DFT results

Crystal; Space group; System; Method; Remark; Result; measured
tetragonal Hf3ZrGe4Sb4; I4mm; 3 GPa; DFT-r2SCAN; -; "lattice constant a 5.334 Å; lattice constant c 17.11 Å; density 9.580 g/cm³; mean distance to the nearest neighbour 2.808 Å; shortest distance from Hf to its first shell of neighbours 2.841 Å; longest distance from Hf to its first shell of neighbours 3.110 Å"; -
orthorhombic ZnCd3Se2Te2; Amm2; -; PET-MAD-S 1.6 (machine-learned potential); -; bulk modulus 44 GPa; -
monoclinic CuCdAlSe3; Cm; -; DFT-r2SCAN; -; mean electron mass 0.12 m_e; -
Zn2STe; P3m1; +3% uniaxial strain along [0001]; DFT-PBEsol; doubtful: the gap is so narrow that the bands may be crossed or inverted; calculated band gap 0.06 eV; unstrained ZnS0.5Te0.5 (alloy): band gap = 2.36 eV
Be2CdZnTe4; P3m1; -; PBEsol+U; -; mean electron mass 0.37 m_e; -
Hf3ScTi4P4; I4mm; -; DFT-r2SCAN; -; "density of states within about 0.4 eV of the Fermi level 0.512 states/eV per atom; highest zone-centre vibration of the computed cell 400.3 cm⁻¹; energy of mixing from ScTiP and HfTiP in the P4/nmm structure -4.334 meV/atom"; -
hexagonal TaAs2; P6_422; -; DFT-HSE06; -; calculated band gap 0.00 eV; -
RuGe2; C2/m; -0.5% uniaxial strain along [100]; DFT-r2SCAN; -; "density of states within about 0.2 eV of the Fermi level 0.195 states/eV per atom; energy relative to the unstrained cell 0.406 meV/atom; uniaxial stress, positive in tension -1.486 GPa"; -
triclinic Ag4Zn2Si2Se3S5; P1; -; PET-OMat-S+D3(BJ) (machine-learned potential); -; bulk modulus 63 GPa; -
tetragonal Lu4Cu4O4SSe3; P4mm; -; DFT-r2SCAN; -; hole mass (harmonic mean over directions) 0.628 m_e; -
tetragonal TaIr2Cu; I4/mmm; -; OFR2; -; energy of formation -0.46 eV/atom; -
BeCd2Se3; P3m1; -; PET-OMAD-S (machine-learned potential); -; "lowest optical phonon at the zone centre (negative if imaginary) 23.87 cm⁻¹; mean lattice thermal conductivity at 300 K 3.172 W/(m K); lattice thermal conductivity across the c axis at 300 K 3.327 W/(m K); lattice thermal conductivity along the c axis at 300 K 2.863 W/(m K); mean lattice thermal conductivity at 300 K with a single isotope of each element 3.232 W/(m K)"; -
wurtzite-stannite Cu2CdGeS4; -; -; DFT-HSE06; -; "density 4.537 g/cm³; mean distance to the nearest neighbour 2.293 Å; lattice constant a 7.738 Å; lattice constant b 6.589 Å; lattice constant c 6.322 Å; mean distance from Ge to its 4 nearest neighbours 2.235 Å"; density = 4.6 g/cm³ (orthorhombic, from X-ray cell), a = 7.702, b = 6.549, c = 6.293 Å (orthorhombic wurtzite-like, diffraction, on the paper's own axes)
Ga4Te3Se; Pm; -; PET-OMAD-S+D3(BJ) (machine-learned potential); -; "shear modulus (Hill average) 20.84 GPa; Young's modulus (Hill average) 52.15 GPa; highest zone-centre vibration of the computed cell 290.5 cm⁻¹; energy of mixing from GaSe and GaTe in the R3m structure 14.71 meV/atom; Poisson's ratio (Hill average) 0.251"; -
monoclinic Cd3Zn2Se3Te2; Cm; -; HISS; -; volume 28.4 Å³/atom; -
orthorhombic BaSrAg4Ge2Si2; Amm2; +3% equibiaxial strain in (001); DFT-r2SCAN; -; "longest distance from Ba to its first shell of neighbours 3.523 Å; strain normal to the (001) plane -2.474 %"; -
trigonal SrPbSeO6; P312; lattice parameters set to SrPbTeO6 values; DFT-HSE06; -; calculated smallest direct gap 2.620 eV; -
cubic TiMnRhGe; F-43m; -; DFT-r2SCAN; -; "lattice constant a 5.942 Å; density 8.813 g/cm³; mean distance to the nearest neighbour 2.573 Å"; -
rhombohedral CuNiSn4; R-3m; -; HISS; -; density of states within about 0.2 eV of the Fermi level 0.279 states/eV per atom; -
beta-GaS; P63/mmc; -2.25% uniaxial strain along [0001]; r²SCAN+D3(BJ); -; "lattice constant a 3.584 Å; lattice constant c 15.14 Å; density 4.016 g/cm³; mean distance to the nearest neighbour 2.325 Å; shortest distance from Ga to its first shell of neighbours 2.325 Å; longest distance from Ga to its first shell of neighbours 2.428 Å"; "unstrained GaS (GaS type, P63/mmc): a = 3.586 Å; unstrained GaS (P63/mmc): density = 3.86 g/cm³ (298 K)"
Tl2H2I3Br; Fmm2; -1% biaxial strain in the (001) plane; DFT-r2SCAN; -; volume 32.3 Å³/atom; -
monoclinic LaGaAl; C2/m; -; DFT-PBEsol; -; "lowest optical phonon at the zone centre (negative if imaginary) 76.31 cm⁻¹; electron-phonon coupling constant λ 0.411; electrons' mean free path at 300 K 4.543 nm"; -
rhombohedral Au2RuBr6; R-3; -; optB88-vdW; -; largest spin moment on one atom 0.238 μB; -
Zn2Ge2P3As; C2; -; DFT-PBEsol; doubtful; "mean electronic relative permittivity 13.16; long-wavelength refractive index (mean over directions) 3.627"; -
rhombohedral Sr2AgAs; R-3m; -; PET-OMat-S (machine-learned potential); -; "shear modulus (Hill average) 15.15 GPa; Young's modulus (Hill average) 37.65 GPa; elastic constant C11 50.98 GPa; elastic constant C12 16.00 GPa; elastic constant C13 16.06 GPa; elastic constant C33 29.24 GPa"; -
Mg3AlB8; P6/mmm; -; OFR2; -; density of states within about 0.4 eV of the Fermi level 0.179 states/eV per atom; -
elpasolite Cs2KAlF6; -; -; PET-OMAD-S (machine-learned potential); -; "shear modulus (Hill average) 20.05 GPa; Young's modulus (Hill average) 51.41 GPa; elastic constant C11 71.59 GPa; elastic constant C12 23.20 GPa; elastic constant C44 17.68 GPa; Poisson's ratio (Hill average) 0.282"; -
RbNaCa2P2; P4mm; -; PET-MAD-S 1.6 (machine-learned potential); -; lowest optical phonon at the zone centre (negative if imaginary) 25.26 cm⁻¹; -
rhombohedral BaMgAg2; R-3m; -; DFT-PBEsol; -; "lowest optical phonon at the zone centre (negative if imaginary) 64.62 cm⁻¹; resistivity from phonons at 300 K (in the basal plane) 12.65 μΩ cm; resistivity from phonons at 300 K (along c) 32.50 μΩ cm; electron-phonon coupling constant λ 0.339; electrons' mean free path at 300 K 10.03 nm"; -
orthorhombic TaSi; Pnma; -1% strain applied along the [001] axis; r²SCAN+SOC; -; "density of states within about 0.2 eV of the Fermi level 0.475 states/eV per atom; energy relative to the unstrained cell 1.730 meV/atom; uniaxial stress, positive in tension -3.715 GPa"; -
CdZn2Se3; P31m; -; PET-OMat-S (machine-learned potential); -; "mean lattice thermal conductivity at 300 K 5.189 W/(m K); lattice thermal conductivity across the c axis at 300 K 5.150 W/(m K); lattice thermal conductivity along the c axis at 300 K 5.269 W/(m K); mean lattice thermal conductivity at 300 K with a single isotope of each element 5.295 W/(m K)"; -
cubic Ca6ZrSe2S6; Fm-3m; -; DFT-r2SCAN; -; energy of formation -2.30 eV/atom; -